Simulation summary

We ran revPBE on Pt3Au (Cmmm) and found that its mean density of states in a window of roughly ±0.2 eV centred on E_F is 1.147 states/eV per atom.
We ran PET-OMat-S (machine-learned potential) on Ti2CN (P3m1) (+1.2% uniaxial strain along [0001]) and found that its atomic volume is 10 Å^3/atom.
We ran PBE+D3(BJ) on SnPbSi2O8 (Imm2) (at 5 GPa) and found that its theoretical band gap E_g is 1.4 eV.
We ran PBEsol on tetragonal TlInTe2 (I4/mcm) and found that its CBM effective mass is 0.17 m₀.
We ran PET-OMat-S (machine-learned potential) on InGaAs2 (R-3m) (+1.6% biaxial strain in the (0001) plane, other dimensions held) and found that its strain energy per atom is 4.445 meV per atom and its mean biaxial stress (tension positive) is 1.987 GPa.
We ran SevenNet-l3i5 (machine-learned potential) on GaYBN3 (P3m1) and found that its atomic volume is 12 Å^3/atom.
We ran PET-OMAD-S (machine-learned potential) on K4ZnBiAs (R3m) (+1% biaxial strain in the (10-10) plane) and found that its atomic volume is 40 Å^3/atom.
When strontium zirconium oxide (SrZrO3) (P4mm) is calculated with PBEsol, the crystal density is 5.305 g/cc, the ⟨d_NN⟩ is 2.164 Å, the lattice parameter a is 4.117 Å, the c is 4.188 Å and the mean distance d_avg of the 4 nearest atoms from the Sr site is 2.665 Å. In experiments on SrZrO3 (Pnma), the density is 5.45 g/cm³.
When Ga3PAs2 (Cm) (+2% uniaxial strain along [010], other dimensions held) is calculated with HSE06@PBE, the theoretical E_g (direct) is 1.133 eV.
When Pb3Fe2WO9 (P-3m1) is calculated with PBE+U, the magnetic moment per atom is 0.0 Bohr magnetons per atom.
When CdMgSSe (P3m1) (+0.5% uniaxial strain along [1-100]) is calculated with PBE, the atomic volume is 26 Å^3/atom.
We ran PBE on niobia (Nb2O5) (I4/mmm) (remark: doubtful: it includes the strain energy of another functional's geometry) and found that its formation energy is -2.6 eV atom⁻¹. When Nb2O5 (phase not stated) is measured, the formation enthalpy is -455.2 kcal/mol (298 K, combustion calorimetry).
We ran rigid-ion Morse (force field) on Mg2TiGeO6 (R3) (+3.6% biaxial strain in the (0001) plane) and found that its atomic volume is 11 Å^3/atom.
We ran PBEsol on Na2SnPbI6 (P4/mmm) and found that its min. optical phonon freq. at Γ (imag. as negative) is -78.98 cm^-1.
When ordered Zr0.5Ti0.5Si (Cmmm) is calculated with PW91, the mean density of states in a window of roughly ±0.2 eV centred on E_F is 0.561 states/eV per atom.
When In3BP4 (P-43m) is calculated with PBEsol, the bulk modulus B_0 is 82 GPa.
We ran r2SCAN on FePtNi6 (P4/mmm) and found that its mean density of states in a window of roughly ±0.2 eV centred on E_F is 0.993 states/eV per atom, its spin polarisation of the electronic states near the Fermi level is -67.65 % and its highest spin magnetic moment among all atomic sites is 3.090 μB.
We ran LDA on indium monoantimonide (InSb) (F-43m) (on the lattice of GaSb) and found that its modulus of rigidity (Hill average) is 19.21 GPa, its polycrystalline Young's modulus (Hill) is 54.38 GPa, its elastic constant C11 is 122.4 GPa, its elastic constant C12 is 99.68 GPa and its elastic constant C44 is 27.33 GPa. In the lab, unstrained InSb (F-43m) shows a shear modulus of 23 GPa (isotropic average) and a C11 of 69.18 GPa (single crystal, 0 K, ultrasonic pulses). In the lab, unstrained InSb (ZnS type, F-43m) shows a C12 of 36.7 GPa (single crystal, adiabatic) and a C44 of 30.2 GPa (single crystal, adiabatic). In the lab, unstrained InSb (zincblende, F-43m) shows a Young's modulus of 61.9 GPa (isotropic polycrystal average).
When GdRhIn5 (P4/mmm) is calculated with LAK, the mean density of states in a window of roughly ±0.2 eV centred on E_F is 0.268 states/eV per atom, the spin polarisation of the electronic states near the Fermi level is -3.46 % and the highest spin magnetic moment among all atomic sites is 6.788 μB.
When AlB3N4 (Imm2) is calculated with PBE+D3(BJ), the atomic volume is 10 Å^3/atom.
When PbRuO3 (Pm-3m) is calculated with MACE-MPA-0 (machine-learned potential), the atomic volume is 13 Å^3/atom.
When Mn2PtNi5 (P4/mmm) is calculated with rSCAN, the mean density of states in a window of roughly ±0.2 eV centred on E_F is 0.507 states/eV per atom, the spin polarisation of the electronic states near the Fermi level is -25.85 % and the highest spin magnetic moment among all atomic sites is 3.710 μB.
When ordered Hf0.5Zr0.5O2 (P-4m2) is calculated with GW (G0W0 from PBE), the theoretical band gap E_g is 5.9 eV.
When HfTaVSi6 (P2) is calculated with SCAN, the mean density of states in a window of roughly ±0.2 eV centred on E_F is 0.253 states/eV per atom.